First-principles data

With optB88-vdW, we obtain for SrPb3Te4 in Cmmm a calculated minimum direct band gap of 1.100 eV.

With evGW0@r2SCAN, we obtain for HBr phase III in Cmc21 a calculated minimum direct band gap of 8.449 eV.

Calculations on Ag3SbTe3 in R3c with GW (G0W0 from r2SCAN) yield a calculated minimum direct band gap of 1.445 eV.

Calculations on CdZn4S4Te in R3m (on the lattice of MgZn4S4Te) with HSE06 yield a calculated minimum direct band gap of 1.076 eV.

Calculations on RbNa2BiBr6 in R3 with HSE06 yield a calculated minimum direct band gap of 4.584 eV.

With HISS, we obtain for Cs2P2SO5 in Imm2 (+2% biaxial strain in the (001) plane, other dimensions held) a calculated minimum direct band gap of 6.239 eV.

Calculations on monoclinic CoAs2 (+1% uniaxial strain along [010], other dimensions held) with r2SCAN+rVV10 yield a calculated minimum direct band gap of 0.303 eV. Experiment gives unstrained CoAs2 (P21/c) a band gap of 0.35 eV (thermal gap, approximate).

Calculations on rock-salt CaO in Fm-3m (+1.6% uniaxial strain along [110], other dimensions held) with PBEsol yield a calculated minimum direct band gap of 3.869 eV. In the lab, unstrained CaO (Fm-3m) shows a smallest direct gap of 7.08 eV (assigned to Γ though others put the least direct gap at X, at an unstated temperature).

Calculations on In2Ga2S3Se in R3m (+1% biaxial strain in the (0001) plane) with rVV10 yield a calculated minimum direct band gap of 0.275 eV.

With HSE06, we obtain for NiSe6Br2 in P-1 a calculated minimum direct band gap of 1.792 eV.

Calculations on Ag2CdTiTe4 in I-42m with HSE03 yield a calculated minimum direct band gap of 1.314 eV.

With BLYP, we obtain for BaF2 in P-62m a calculated minimum direct band gap of 6.380 eV. Measurements on BaF2 (fluorite, Fm-3m) find a smallest direct gap of 11.0 eV (single crystal, Γ15-Γ1 interband transition, above exciton peak, reflection spectra).

With PBE0-1/3, we obtain for Al3BN2P2 in P-4m2 (at 4 GPa) a calculated minimum direct band gap of 2.439 eV.

Calculations on SrCaNBr in P63mc with r2SCAN+D4 yield a calculated minimum direct band gap of 2.614 eV.

With OFR2, we obtain for LiLuNiSn in F-43m (-1% biaxial strain in the (001) plane) a calculated minimum direct band gap of 0.984 eV.

Calculations on CsRbAgSb in Ama2 (+3% biaxial strain in the (001) plane) with HSE06 yield a calculated minimum direct band gap of 1.621 eV.

Calculations on Ta2O5 in Cmmm (+3.6% shear strain between [100] and [010]) with HSE06 yield a calculated minimum direct band gap of 4.355 eV. Measurements on unstrained Ta2O5 (Amm2) find a band gap of 4.0 eV (powder, diffuse reflectance).

Calculations on CdHg2MgTe4 in I-4 with HSE06 yield a calculated minimum direct band gap of 1.153 eV and a hole effective mass mh* harmonically averaged over directions of 0.198 m0.

Calculations on ordered BaSe0.5Te0.5 in P4/mmm with PBEsol yield a calculated minimum direct band gap of 1.538 eV.

Calculations on PdTl2F6 in Fm-3m with HSE06 yield a calculated minimum direct band gap of 3.067 eV.

With r2SCAN, we obtain for In3Al2P3As2 in Imm2 (+2% biaxial strain in the (001) plane) a calculated minimum direct band gap of 1.231 eV.

Calculations on Rb2KZrOF5 in I4mm with r2SCAN yield a calculated minimum direct band gap of 5.353 eV.

Calculations on CdZn3Te4 in R3m (+1.5% uniaxial strain along [11-20]) with HSE06 yield a calculated minimum direct band gap of 1.875 eV.

Calculations on SrPb5Te6 in C2/m (at 1.5 GPa) with optB88-vdW yield a calculated minimum direct band gap of 0.997 eV.